Within DFT-HSE06, tetragonal Al4NP2Sb (space group P-4m2) (-0.8% biaxial strain in the (110) plane) is found to have a calculated smallest direct gap of 0.830 eV, an energy relative to the unstrained cell of 1.221 meV/atom and a mean in-plane stress, positive in tension of -1.298 GPa. wurtzite aluminum nitride (space group P63mc) (+1.5% shear strain between [0001] and [1-100]) was studied in DFT-HSE06, where its calculated smallest direct gap equals 5.634 eV, its energy relative to the unstrained cell equals 0.892 meV/atom and its shear stress equals 1.847 GPa. As measured, unstrained AlN (wurtzite, P63mc) has a band gap of 6.2 eV (298 K). monoclinic magnesium metavanadate (space group C2/m) was studied in DD-r2SCANH (remark: doubtful: the cells may differ in a second way, such as a distortion that only some of them made, so their differences needn't come from the stated change), where its calculated smallest direct gap equals 5.193 eV. orthorhombic CdCu2SiS2Se2 (space group Fmm2) (at 1 GPa) was studied in MS2, where its calculated smallest direct gap equals 1.003 eV. rhombohedral NaAg2ScCl6 (sodium silver scandium chloride) (space group R-3) (+2% uniaxial strain along [1-100]) was studied in DD-r2SCANH, where its calculated smallest direct gap equals 6.160 eV. rhombohedral lanthanum aluminate (+2.4% uniaxial strain along [1-100], other dimensions held) was studied in DFT-HSE06, where its calculated smallest direct gap equals 5.179 eV. When unstrained LaAlO3 (R-3c) is measured, the band gap is 5.6 eV (single crystal, optical measurement). ZrTiSe4 (space group C2/m) was studied in HISS, where its calculated smallest direct gap equals 0.799 eV. trigonal TlPbGaF6 (thallium lead gallium fluoride) (space group P3) was studied in DFT (LDA), where its calculated smallest direct gap equals 4.366 eV.